formula & symmetry & system & observed & theory & remark & result \\
\hline
AsAl2BN4 & Cm & at 6 GPa & - & r2SCAN meta-GGA & - & cell volume per atom 9 Å³ per atom \\
O3PbZr & Amm2, orthorhombic & - & - & PET-MAD-S 1.6 (machine-learned potential) & - & min. optical phonon freq. at Γ (imag. as negative) -70.83 cm-1 \\
α-quartz O2Si & - & ε_biax = +2% in the (0001) plane & unstrained O2Si (P3221): volume = 12.54 Å³/atom (diffraction) & PBEsol+D3(BJ) & - & cell volume per atom 13 Å³ per atom \\
Mn5Nb5Si6 & P31m, trigonal & - & - & r2SCAN meta-GGA & - & density of electronic states g(E) within roughly 0.4 eV on either side of the Fermi level 0.542 states/eV per atom; electron spin polarization in an energy window around E_F -4.78 %; maximum site-projected spin moment 3.572 μB \\
Sb2S2Te & I41md & - & - & MACE-MPA-0 (machine-learned potential) & doubtful: it relaxed to a cell whose proportions differ from the given one's by over 8% & E_f -0.1 eV atom⁻¹ \\
MgPbSeTe & P3m1, trigonal & - & - & r2SCAN meta-GGA & - & E_f -0.8 eV atom⁻¹ \\
AgCrS2 & P-3m1, trigonal & - & AgCrS2 (R3m): ordered moment = 2.66 μB (for Cr, 1.5 K, neutron powder diffraction) & DFT (PBEsol) & - & C44 5.76 GPa; maximum site-projected spin moment 2.847 μB; Poisson's ratio (Voigt–Reuss–Hill average) 0.420 \\
Li2MoO4Zr & P-6m2, hexagonal & ε_biax = +1.5% in the (0001) plane & - & MACE-MPA-0 (machine-learned potential) & - & E(ε) − E(0) 5.081 meV/atom; mean in-plane stress (negative in compression) 5.024 GPa \\
AlGaO3 & Cm, monoclinic & +2% [010] uniaxial strain, lateral dimensions fixed & - & DFT (PBE) & - & directionally averaged hole effective mass (harmonic mean) 4.393 m_e; E(ε) − E(0) 3.993 meV/atom; uniaxial tensile stress (negative in compression) 6.515 GPa \\
ordered MgZr0.5Ti0.5O3 & Amm2, orthorhombic & - & - & DFT (PBE) & - & calculated band-gap energy 3.0 eV \\
MgZn3O4 & I-42m & - & - & rigid-ion Morse (force field) & - & cell volume per atom 12 Å³ per atom \\
Fe3Si & Fm-3m, cubic & - & saturation moment per atom = 1.27 μB (D0_3, 6.5 K, bulk, prepared at 800 C) & DFT (PBEsol) & - & magnetization M 1.2 μB per atom \\
double perovskite CoLa2O6Ru & - & - & - & r2SCAN meta-GGA & - & magnetization M 0.1 μB per atom \\
NV & P63/mmc, hexagonal & ε_biax = +1% in the (0001) plane & - & r2SCAN meta-GGA & - & density of electronic states g(E) within roughly 0.2 eV on either side of the Fermi level 0.345 states/eV per atom; average Fermi velocity 2.871 10⁵ m/s; E(ε) − E(0) 3.867 meV/atom; mean in-plane stress (negative in compression) 7.511 GPa \\
GeSi11 & Cm, monoclinic & - & - & RPBE & - & calculated band-gap energy 0.5 eV \\
O2SrTeZr & P4/mmm, tetragonal & - & - & LDA (VWN) & doubtful & directionally averaged hole effective mass (harmonic mean) 1.757 m_e \\
Cd3Mg3SeTe5 & P3m1, trigonal & ε_biax = +3.6% in the (10-10) plane & - & PBE0@PBE & - & calculated band-gap energy 1.8 eV \\
GeN2OSi & Cc, monoclinic & - & - & DFT (PBE) & doubtful & directionally averaged hole effective mass (harmonic mean) 5.367 m_e \\
CrSi2 & Fm-3m & - & CrSi2 (P6422): volume = 12.02 Å³/atom (diffraction) & MACE-MPA-0 (machine-learned potential) & - & cell volume per atom 14 Å³ per atom \\
GePt & F-43m, cubic & using the SnGe cell parameters & - & r2SCAN meta-GGA & without LO-TO splitting & highest-frequency Γ mode without LO–TO splitting 121 cm-1 \\
BiLi2S4Sb & Pmma, orthorhombic & - & - & DFT (PBE) & - & cell volume per atom 21 Å³ per atom \\
Al3AsP2 & Imm2, orthorhombic & ε_biax = +1.6% in the (001) plane & - & HSE06@PBE & - & calculated minimum direct band gap 2.298 eV \\
MgO3Zn2 & Cmc21, orthorhombic & -3% [010] uniaxial strain, lateral dimensions fixed & - & rigid-ion Morse (force field) & - & E(ε) − E(0) 6.719 meV/atom; uniaxial tensile stress (negative in compression) -6.146 GPa \\
wurtzite InN & P63mc, hexagonal & - & band gap = 0.7 eV (photoluminescence) & r2SCAN meta-GGA & doubtful: so small a gap may close between the k-points & calculated band-gap energy 0.1 eV \\